Calculated properties

Calculations on Ta3MoC4 [I4/mmm] with r2SCAN+SOC yield a volume of 11 Å³ per atom.
Calculations on C4H4N8 [P2_1/c] (under 6 GPa) with r2SCAN+D3(BJ) yield a volume of 8 Å³ per atom. Experiment gives C4H4N8 (P21/c) at ambient pressure a volume of 10.52 Å³/atom (293 K, diffraction).
Calculations on Si4CSn3 [Cm] (under 0.5 GPa) with r2SCAN meta-GGA yield a volume of 22 Å³ per atom.
Calculations on RbKC2 [Pmm2] with HSE06 hybrid DFT yield a volume of 27 Å³ per atom.
Calculations on ZnAl2SnN4 [Cm] with PET-OMat-S (machine-learned potential) yield a volume of 12 Å³ per atom.
With PET-OMAD-S (machine-learned potential), we obtain for AgInS2 [Pmn2_1] a volume of 24 Å³ per atom. Experimentally, AgInS2 (R-3m) has a volume of 19.76 Å³/atom (diffraction).
Calculations on NiFe [P4/nmm] with PET-OMat-S (machine-learned potential) yield a volume of 11 Å³ per atom. When NiFe (P4/mmm) is measured, the volume is 11.49 Å³/atom (diffraction).
Calculations on L12 TiPt3 [Pm-3m] (uniaxial strain ε = -1% along [110]) with PBEsol+D3(BJ) yield a volume of 14 Å³ per atom. When unstrained TiPt3 (Pm-3m) is measured, the volume is 14.80 Å³/atom (diffraction).
Calculations on BaTeP2O8 [C2/m] with MACE-MPA-0 (machine-learned potential) yield a volume of 16 Å³ per atom.
With MS1, we obtain for CaLu2O4 [Fd-3m] a volume of 15 Å³ per atom. Experiment gives CaLu2O4 (Pnma) a volume of 13.29 Å³/atom (diffraction).
With GGA-PBEsol, we obtain for CdPd2Zn [Fm-3m] a volume of 15 Å³ per atom.
Calculations on Ta6PtAl2 [P-62m] with r2SCAN meta-GGA yield a volume of 18 Å³ per atom.